rhombohedral Co₆HgSn (R3̄m) by WC -> magnetization M 1.0 μB per atom
1T-titanium diselenide (P3̄m1), +1.6% (0001) biaxial strain, out-of-plane dimension fixed by DFT-LDA -> lowest optical phonon frequency at Γ (imaginary shown as negative) 139.9 1/cm
RbLaRu2O6 (P4/mmm) by SevenNet-l3i5 (machine-learned potential) -> mean atomic volume 13 Å^3/atom
CrVO3 (R32), +2% biaxial strain in the (0001) plane by revTPSS -> magnetization M 0.0 μB per atom
monoclinic Sc₅AlN₆ (C2/m) by r2SCAN meta-GGA -> mean atomic volume 11 Å^3/atom
orthorhombic Sc₂CO₅ (Imm2) by PBE+D3(BJ) -> mean atomic volume 12 Å^3/atom
cubic diamond (carbon) by r2SCAN meta-GGA -> Hill-averaged Poisson ratio 0.067, empirically estimated Vickers hardness 82.83 GPa, longitudinal sound speed in the polycrystalline material 18.29 km/s, transverse elastic wave velocity in the polycrystal 12.46 km/s, Debye temperature from elastic constants 2271 K [measured: Poisson's ratio 0.07 (diamond, indenter), microindentation hardness 100 GPa (diamond), longitudinal speed of sound 18500 m/s, or 18.5 km/s (diamond), transverse speed of sound 12.31 km/s (cubic, 298 K, quasi-isotropic), Debye temperature 2230 K (compiled low-temperature limit)]
trigonal Ga₄Al₄P₇As (P3m1), uniaxially strained by -0.5% along [0001] by PBE+D3 -> CBM effective mass 0.33 m0